Computed values

r²SCAN predicts that monoclinic Sr₂Ir₂Sn (C2/c) has an elastic constant (C44) of 32.8 GPa, an elastic constant (C55) of 41.0 GPa, an elastic constant (C66) of 44.8 GPa, an elastic constant (C15) of -17.7 GPa, an elastic constant (C25) of -3.7 GPa and an elastic constant (C35) of -5.5 GPa.
r²SCAN gives tetragonal Ta₆Mo (I4/mmm) a width of hyperbolic range of 0.00 eV and a mean interband ε2 from 800 to 2500 nm of 19.
r²SCAN gives Mg5Rh3 (I4/mmm) a reflectance (450 nm) of 52 %, a reflectance (550 nm) of 59 %, a reflectance (633 nm) of 65 % and a reflectance (650 nm) of 66 %.
r²SCAN gives BeAlH5 (C2/c) an energy above hull of 14 meV/atom, a cohesive energy of 2.79 eV/atom and a density of 1.14 g/cm³.
HSE gives AgSb (P-1) a calculated band gap of 0.0 eV.
HSE gives BaSiF6 (R-3m) a calculated band gap of 10.2 eV.
r2SCAN+rVV10 predicts that Cs2BeBr4 (P21/m) has a hole mass (along b) of 0.60 m_e, a hole mass (at 7° from the normal to the bc plane) of 9.0 m_e and a hole mass (at 7° from c) of 14 m_e.
r2SCAN+rVV10 gives monoclinic Tl₂UZr₂Se₆ (C2/m) a net moment of 0.3 μB per atom.
As measured, C18H10Br2N2O4 (P21/c) has a volume of 11.87 Å³/atom (293 K, diffraction). r2SCAN+rVV10 predicts that monoclinic C₁₈H₁₀Br₂N₂O₄ (P2₁/c) has a volume of 11 Å³ per atom.
r²SCAN predicts that La5As2O10Br (C2/m) has a quadrupole coupling size (Br) of 57.9 MHz and a highest NQR line (Br) of 31.4 MHz.
r2SCAN shifted to the HSE06 gap gives trigonal SrSn(AsO₄)₂ (P3̄) an onset of direct absorption at 1 per μm of 4.94 eV, a calculated onset above band gap of 0.36 eV, an onset of direct absorption at 10 per μm of 5.99 eV, a direct absorption at 589 nm of 0.00 per μm and an efficiency of an ideal solar cell 0.5 μm thick by direct absorption of 0.0 %.
r²SCAN predicts that rhombohedral K₃La₃PuO₈ (R3̄m) has an energy of formation of -3.0 eV per atom.
r2SCAN shifted to the HSE06 gap predicts that trigonal TlGeSbO₆ (P3̄1c) has a refractive index at long wavelengths of 2.08, an electronic permittivity of 4.35, a refractive index at 589 nm of 2.18, a birefringence at long wavelengths of 0.012, a birefringence at 589 nm of 0.032 and an onset of direct absorption at 1 per μm of 2.42 eV.
r2SCAN+U+rVV10 predicts that monoclinic FrFeI₃ (C2/c) has an electron density of states mass of 5.3 m_e, an effective density of conduction states at 300 K of 3.1e+20 per cm³, a distance to the next conduction band of its spin of 0.00 eV, a hole mass of 1.9 m_e, a hole density of states mass of 3.7 m_e and an effective density of valence states at 300 K of 1.8e+20 per cm³.
r2SCAN+U predicts that monoclinic Na₂AgCeBr₆ (C2) has a net moment of 0.1 μB per atom.
r²SCAN predicts that rhombohedral SrAu₄ZnAl₂ (R3̄m) has a mean Bader basin volume (Sr) of 19.6 Å³, a mean Bader basin volume (Au) of 27.2 Å³, a mean Bader basin volume (Zn) of 10.8 Å³ and a mean Bader basin volume (Al) of 9.4 Å³.
r2SCAN+rVV10 gives monoclinic CaSn₅Te₆ (C2/m) an electron mass (at 8° from [10−1]) of 0.13 m_e, an electron mass (along b) of 0.29 m_e and an electron mass (at 8° from [101]) of 0.30 m_e.
HSE predicts that triclinic C₁₂H₁₈NiO₄ (P1̄) has a calculated band gap of 3.6 eV.
r2SCAN+rVV10 gives monoclinic C₄H₂Cl₂N₄O₃ (P2₁/c) a calculated least direct gap of 3.30 eV.
r²SCAN predicts that VW (Imma) has an elastic constant (C11) of 395 GPa, an elastic constant (C12) of 188 GPa, an elastic constant (C13) of 179 GPa, an elastic constant (C22) of 354 GPa, an elastic constant (C23) of 229 GPa and an elastic constant (C33) of 343 GPa.
r²SCAN gives tetragonal MnIr₃Al₂ (P4/mmm) a resistivity times mean free path along worst axis of 82.2 ×10⁻¹⁶ Ω m².
HSE predicts that rhombohedral Ag₆PuF₁₂ (R3̄) has a calculated band gap of 0.0 eV.
HSE gives monoclinic Sr₃ReO₆ (P2₁/c) a calculated least direct gap of 1.13 eV.
r²SCAN predicts that hexagonal SrMgZn₂ (P6₃/mmc) has a states at the Fermi level per eV per atom of its element (Sr 4d) of 0.86 and a states at the Fermi level per eV per atom of its element (Zn 3d) of 0.005.